Compound, Space group, Case, Theory, Remark, Result, expt.
WMo2S3Se3, Cm, "As substituting for Se (next to 3 Mo), 1 in 9", PET-OMat-S+D3(BJ) (machine-learned potential), -, substitution energy E_sub 1.01 eV, -
MgCu4Sn, F-43m, "Ti substituting for Mg, 1 in 4", PBE, doubtful, net spin magnetization integrated over the cell 0.815 Bohr magnetons; maximum atom-resolved spin moment 0.653 Bohr magnetons, -
GeSi9, Cm, "V_{Si}⁰ (site 7 of 9), periodic cell with 30 atoms", PBE, doubtful, net spin magnetization integrated over the cell 0.367 Bohr magnetons; maximum atom-resolved spin moment 0.035 Bohr magnetons, -
2H-zinc sulfide, -, "(10-10) surface plane, film 9.8 angstroms in thickness", HSE06@PBE, -, conduction band minimum below the vacuum level 3.33 eV, ZnS (phase not stated): electron affinity = 3.9 eV (300 K)
MgSe2Zn, P3m1, "As_{Se} (next to 1 Mg and 3 Zn), -0.8% biaxial strain in the (0001) plane, 1/18 doping", r2SCAN, doubtful: it includes the strain energy of another functional's geometry, substitution energy E_sub 2.54 eV, -
LuO8Ta2Y, P2, -, MACE-MPA-0 (machine-learned potential), -, atomic volume 12.6 Å³ per atom, -
AlGeSr, P-6m2, "(11-20) surface plane, film 12.9 angstroms in thickness", r2SCAN, -, mean nearest-neighbour distance 2.782 Å; vertical distance between the film's topmost and bottommost nuclei 11.34 Å; min. internuclear distance 2.446 Å, -
HfO6Sr2Ti, I4/m, -, PBE, -, formation energy from the elements -3.23 eV/atom, -
CoNiPd2, Pmm2, "(110) surface plane, film 4.3 angstroms in thickness", PBEsol, -, vacuum work function 5.14 eV, -
NbO2, I41/a, "Sb substituting for Nb, 1 in 8", PBEsol, doubtful, substitution energy E_sub 4.41 eV, -
Al2NP, P3m1, -, LDA, -, B0 119 GPa, -
HfO6Sr2Zr, I4/m, -, PBE, doubtful: the cell and its end members may not have kept one structure, mixing energy relative to SrZrO3 and SrHfO3 in the I4/mcm structure 0.105 meV per atom, -
Si4TiZr, Pm, -, MACE-MPA-0 (machine-learned potential), -, atomic volume 15.5 Å³ per atom, -
cadmium chloride, R-3m, "V_{Cl}⁰, Cd-rich limit, 48-atom supercell", PBE+D3(BJ), -, ΔEf 1.76 eV, -
Hg2SeTe, P3m1, "(11-20) surface plane, film 4.6 angstroms in thickness", MACE-MPA-0 (machine-learned potential), -, surface energy per unit area 0.06 J/m2, -
In4N2PSb, P1, -, r2SCAN, -, electronic density of states near the Fermi level (within about 0.4 eV) 0.174 states/eV per atom, -
β-beryllium oxide, -, "(110) surface plane, film 8.2 angstroms in thickness", HSEsol, doubtful: the cell's symmetry or starting geometry may have kept it from a lower structure, computed minimum direct band gap 3.960 eV, "bulk BeO (wurtzite, P63mc): band gap = 10.6 eV"
bismuth antimonide, P2_1/m, -, PET-OMat-S (machine-learned potential), -, atomic volume 34.8 Å³ per atom, -
Co3GeNiSi3, R3, "Cu_{Ge}, sublattice concentration 1/4", PBEsol, -, unit-cell parameter a 6.243 Å; c-axis lattice parameter 7.782 Å; average nearest-neighbor distance at the 13-coordinate dopant site 2.548 Å; change in average atomic volume -0.553 %, -
SnSi3C4, P3m1, "(11-20) surface, 8.0 Å film", HSE06@PBE, -, computed band gap 1.02 eV, -
AlIn3O6, R3, -, PBEsol, -, CBM effective mass 0.21 m0, -
HfRe2, P6_3/mmc, "(10-10) surface plane, film 4.5 angstroms in thickness", PET-MAD-S 1.6 (machine-learned potential), -, surface energy per unit area 3.20 J/m2, -
CN2Nb4, I4/mmm, "(100) surface plane, film 8.9 angstroms in thickness", PBE, -, surface energy per unit area 1.61 J/m2, -
MgO3Zn2, Cm, "Y_{Mg} (site 1 of 2), sublattice concentration 1/6", r2SCAN, doubtful: it includes the strain energy of another functional's geometry, substitution energy E_sub -0.49 eV, -
HfZr, P-6m2, -, PBEsol, -, electronic density of states near the Fermi level (within about 0.2 eV) 0.925 states/eV per atom; ⟨vF⟩ 3.109 10⁵ m/s, -
Pb2SeTe, P1, "V_{Pb}⁰ (site 6 of 6), 24-atom cell, μi = μi(pure element)", SevenNet-l3i5 (machine-learned potential), -, ΔEf 1.31 eV, -
NbNi3, Pmmn, "(100) surface, 8.4 Å film", r2SCAN+rVV10, -, electronic density of states near the Fermi level (within about 0.2 eV) 0.672 states/eV per atom, -
Ge3N4O2Si, P1, -, PBEsol, -, atomic volume 13.4 Å³ per atom, -
AlB2P3, P3m1, "(11-20) surface plane, film 3.4 angstroms in thickness", PBEsol, -, conduction band minimum below the vacuum level 4.21 eV, -
CdMg2O3, P-3m1, "(10-10) surface plane, film 5.4 angstroms in thickness", PBEsol, doubtful: it includes the strain energy of another functional's geometry, surface energy per unit area 2.49 J/m2, -
CHf2N3Ta2, P-6m2, "Zr_{Hf}, sublattice concentration 1/8", r2SCAN, doubtful, substitution energy E_sub 0.01 eV, -
Nb4TiN5, I4/mmm, "(110) surface, 8.8 Å film", PBE, -, mean nearest-neighbour distance 2.138 Å; vertical distance between the film's topmost and bottommost nuclei 6.981 Å; min. internuclear distance 2.009 Å, -